Calculated properties

| Formula | Space group | System | Method | Remark | Result | experiment |
|---|---|---|---|---|---|---|
| W-Pt-Cd compound WPt₂Cd | No. 123 | - | DFT (LDA) | - | formation energy -0.35 eV per atom | - |
| osmium cobalt germanide Os₂Co₃Ge | No. 164 | - | DFT (LDA) | doubtful | MCA energy (positive for easy-axis anisotropy) -0.020 meV atom⁻¹; magnetocrystalline anisotropy energy density (positive for an easy axis) -0.263 MJ/m³; μ_orb of the most magnetic element 0.004 μB | - |
| As2 S2 Se1 | No. 166 | (0001) plane strained biaxially by +1.5%, remaining dimensions unchanged | Hartree-Fock | - | calculated E_gap 6.04 eV | unstrained As2 S2 Se1 (amorphous): optical gap = 1.79 eV (298 K, photon energy where absorption coefficient is about 8 cm-1, optical transmission) |
| yttrium scandium sulfide YSc₂S₃ | No. 164 | under uniaxial strain of -1% in the [112̄0] direction | DFT (PBEsol) | - | density of electronic states g(E) within roughly 0.2 eV on either side of the Fermi level 0.470 states/eV per atom; E_strain 0.615 meV atom⁻¹; tension-positive uniaxial stress -1.027 GPa | - |
| gold indium germanide Au₆InGe | No. 65 | - | DFT (PBEsol) | - | volume per atom 18.0 Å^3/atom | - |
| potassium lithium gold arsenide KLiAuAs | No. 160 | - | DFT (r2SCAN) | - | density 5.250 g/cm³; average nearest-neighbour interatomic distance 2.734 Å; lattice constant a 4.499 Å; lattice parameter c 17.21 Å; mean distance between the gold site and the 6 closest atoms 2.634 Å | - |
| Al1 In1 P1 Sb1 | No. 115 | - | DFT (PBEsol) | - | lowest zone-center optical phonon frequency (negative if imaginary) 40.35 1/cm | - |
| full-Heusler MnCo₂Ge | - | (001) plane strained biaxially by +1.6%, remaining dimensions unchanged | hybrid DFT (HSE06) | - | density of electronic states g(E) within roughly 0.2 eV on either side of the Fermi level 0.516 states/eV per atom; near-EF spin polarization -38.59 %; highest spin moment of any atom 3.691 μB | unstrained MnCo2Ge (Fm-3m): ordered moment = 3.25 μB (for Mn, XMCD) |